Simulation summary

r2SCAN+rVV10 gives cadmium indium tin phosphide (CdIn2SnP4) [I-4] a binding energy of a hydrogen-like donor of 5.9 meV, an orbital radius of a hydrogen-like donor of 93.7 Å and a static permittivity that screens a point charge of 13.0.
r2SCAN+rVV10, with faces that a learned potential relaxed and DFT didn't predicts that barium oxide (BaO) [P63/mmc] has a formation energy of a 5 nm particle, from slabs that a learned potential relaxed and DFT didn't of -2.651 eV per atom.
r2SCAN predicts that the (130) surface of ScHf2N [C2221] has a surface energy of 1.92 J/m².
r2SCAN+D4 gives HfSiTe [P-3m1] a shear modulus of 18 GPa and a Young's modulus of 48 GPa.
r2SCAN predicts that intermetallic NiHg3 [Cmme] has a net moment of 0.00 μB per atom.
r2SCAN gives Pd3Cu22Ag2Au9 [C2/m] a net moment of 0.00 μB per atom.
r2SCAN gives the MoAs2S (001) surface [P-1] (slab: large) (remark: relaxed again to a volume 9% larger than its try's) an adsorption energy of H by r2SCAN of 0.18 eV, an adsorption energy of OH by r2SCAN of 0.47 eV and an adsorption energy of H less that of OH by r2SCAN of -0.28 eV.
HSE06 gives Si4O7 [P32] a volume of 12.9 Å³ per atom.
RPBE gives the (0001) surface of ScTaN [P63mc] an adsorption energy of O by RPBE of -3.25 eV.
r2SCAN predicts that the intermetallic Ta2OsHg (001) surface [P4/nmm] (remark: on (001), next to Hg) has an energy of H2O's fragments side by side in r2SCAN of 0.73 eV.
r2SCAN gives ZrSiSe [P4/nmm] a shear modulus of 58 GPa and a Young's modulus of 141 GPa.
r2SCAN gives radium chloride (Ra3Cl) [P6322] a volume of 58.3 Å³ per atom.
B3LYP gives strontium calcium copper oxide (Sr15CaCu32O32) [C2] a computed band gap of 3.72 eV.
r2SCAN predicts that TlBa2Ga3Te2Se6 [P2/m] has a net moment of 0.00 μB per atom.
r2SCAN+rVV10 gives potassium titanium telluride (KTiTe2) [R-3m] a mean surface energy of the equilibrium shape of 0.29 J/m², a share of the equilibrium shape on its main form of face of 100 %, a flatness of the equilibrium shape of 1, an elongation of the equilibrium shape of 1.2 and a formation energy of a 5 nm particle of -0.953 eV per atom.
r2SCAN+rVV10 predicts that intermetallic ThNi3 [R-3m] has a bulk modulus of 158 GPa.
r2SCAN gives copper niobium oxide (Cu3NbO4) [I-42m] an energy of formation of -1.36 eV per atom.
r2SCAN gives Tl3Ta24S16 [P2] a volume of 19.9 Å³ per atom.
r2SCAN predicts that calcium gallium nitride (CaGaN) [P4/nmm] has a volume of 15.9 Å³ per atom. Experiment gives it a volume of 16.05 Å³/atom (diffraction).
r2SCAN gives ordered Zr0.5Ti0.5Ni [Amm2] a density of 7.05 g/cm³, an energy above competing phases of 39 meV/atom, a cohesive energy of 5.31 eV/atom and a states at Fermi level of 0.55 per eV per atom.
r2SCAN+rVV10 gives strontium yttrium silicide (SrY3Si4) [Imm2] a density of 4.24 g/cm³, an energy above competing phases of 68 meV/atom, a cohesive energy of 5.05 eV/atom and a states at Fermi level of 0.43 per eV per atom.
r2SCAN predicts that calcium magnesium boride (CaMg7B16) [P6/mmm] has a net moment of 0.00 μB per atom.
LDA gives intermetallic Zr2IrAu2In [Amm2] an energy of formation of -0.56 eV per atom.
HSE06 gives ordered BaTe0.5S0.5 [R-3m] an energy of formation of -2.15 eV per atom.